Simulation summary

Formula  Space group  Case  Method  Result  measured
ordered In0.5Ga1.5Te3  No. 8  -  DFT (r2SCAN)  bulk modulus 17 GPa  -
HfTaFe2Sb2  I-42d  -  DFT (PBE)  largest atomic magnetic moment 0.55 Bohr magnetons; magnetization 0.10 T; unsigned degree of spin polarisation at E_F 84 %; energy advantage of parallel spin alignment over the best alternative arrangement 6 meV per magnetic atom  -
ordered Sr0.5Ca0.5MnO3  No. 11  -  r²SCAN+U  average volume per atom 10.7 Å^3/atom  -
YScSi2  Amm2  -  derived from the RPA on formation and cohesion (on PBEsol's orbitals)  RPA heat of formation per unit mass 1.668 kJ/g  -
Ga2SeS2  No. 44  -  DFT (PBE)  density 3.93 g/cm³; atomization energy per atom 3.43 eV atom⁻¹  -
Al2EuGe2  No. 164  -  DFT (r2SCAN)  average volume per atom 22.1 Å^3/atom  volume 22.51 Å³/atom (293 K, diffraction)
BaSrCu4O4  I-4m2  -  DFT (r2SCAN)  bulk modulus 79 GPa  -
InKCs2Cl6  No. 225  -  r²SCAN+rVV10  density 3.28 g/cm³; energy relative to competing phases -1 meV per atom; atomization energy per atom 3.36 eV atom⁻¹  -
Re2Y5O12  No. 12  -  DFT (PBE)  density 6.63 g/cm³; energy relative to competing phases -23 meV per atom; atomization energy per atom 6.82 eV atom⁻¹  -
TaIr  Pnma  -  DFT (PBE)  density 18.82 g/cm³; energy relative to competing phases 26 meV per atom; atomization energy per atom 8.31 eV atom⁻¹; density of states at the Fermi energy 0.45 per eV per atom  -
NaMnO2  Cmc21  -  DFT (PBEsol)  magnetic moment per atom 0.00 μB/atom  -
SrIr3Ga2  P6/mmm  -  DFT (r2SCAN)  density 12.55 g/cm³; energy relative to competing phases 12 meV per atom; atomization energy per atom 5.36 eV atom⁻¹; density of states at the Fermi energy 0.55 per eV per atom  -
CeB2C2  P4/mbm  -  DFT (PBEsol)  f-electron excitation energy to the unoccupied bands in the Hubbard-I approximation 1.8 eV  -
vacancy-ordered double perovskite rubidium hexachlorostannate(IV)  No. 225  -  G₀W₀@r²SCAN  calculated E_g,dir − E_g (G0W0, no excitonic effects) 0.00 eV  -
NiLi2H6  No. 136  non-spin-polarized  DFT (r2SCAN)  density 1.81 g/cm³; atomization energy per atom 2.57 eV atom⁻¹  -
Rb2CuPdCl5  P4/mmm  -  DFT (r2SCAN)  magnetic moment per atom 0.00 μB/atom  -
MnCrVO4  Imma  -  DFT (r2SCAN)  largest atomic magnetic moment 3.92 Bohr magnetons; magnetization 0.46 T; energy advantage of parallel spin alignment over the best alternative arrangement -49 meV per magnetic atom  -
CrAlF5  No. 15  -  r²SCAN+U+rVV10  formation energy from the elements -3.36 eV atom⁻¹  -
MnSmSi  No. 129  -  DFT (r2SCAN)  average volume per atom 20.3 Å^3/atom  -
NiO2 (nickel(IV) oxide)  No. 58  non-spin-polarized  r²SCAN+U  density 5.88 g/cm³; density of states at the Fermi energy 0.107 per eV per atom  -
ordered Ba0.5Ca0.5CO3  No. 188  -  DFT (r2SCAN)  magnetic moment per atom 0.00 μB/atom  -
Ca2LaNbO6  P21  -  hybrid DFT (HSE06)  calculated lowest direct bandgap 5.40 eV  -
ordered Cs0.5Na0.5SnF3  No. 186  -  DFT (r2SCAN)  average volume per atom 24.0 Å^3/atom  -
Na9W2N7  R3  -  DFT (r2SCAN)  magnetic moment per atom 0.00 μB/atom  -